DFT results

- B-Nb2O5 (space group C2/c): HSE06+D3(BJ) calculated bandgap 4.04 eV [observed: Nb2O5 (phase not stated): band gap 3.4 eV (approximate)]
- Zr4In2BO (space group P-3m1): DFT-r2SCAN calculated bandgap 0.00 eV
- InGa2As3 (space group C222): DFT-PBEsol calculated bandgap 0.00 eV
- ordered Sc0.75Al0.25N (space group R-3m), -0.5% uniaxial deformation along [11-20]: DFT-PBE calculated bandgap 0.25 eV
- KAlGeO4 (space group P31c), on the lattice of KAlSiO4: rSCAN calculated bandgap 4.51 eV
- SrAgAs (space group P6_3/mmc), uniaxial ε_[1-100] = +2.4%, ε⊥ = 0: WC calculated bandgap 0.00 eV
- ordered AlTe0.5Se0.5 (space group P6_3mc): vdW-DF-C09 calculated bandgap 0.86 eV
- Mo2SSeTe2 (space group P3m1), +2% isotropic strain within the (0001) plane: PBE0 (remark: doubtful) calculated bandgap 0.92 eV
- InGa2AlP4 (space group Amm2), -2% biaxial strain in the (100) plane: DFT (LDA) calculated bandgap 1.10 eV
- tetragonal BaFe2As2 (space group I4/mmm), +2.4% biaxial strain in the (001) plane, other dimensions held: DFT (LDA) calculated bandgap 0.00 eV [observed: unstrained BaFe2As2 (phase not stated): band gap 0 eV (a metal, no gap)]
- LiTaF3 (space group P6_3/mmc): DFT-PBEsol calculated bandgap 0.00 eV
- TiO2 (space group P3_221), +1.6% isotropic strain within the (0001) plane: PBE+D2 calculated bandgap 3.38 eV [observed: unstrained TiO2 (anatase, I41/amd): band gap 3.2 eV]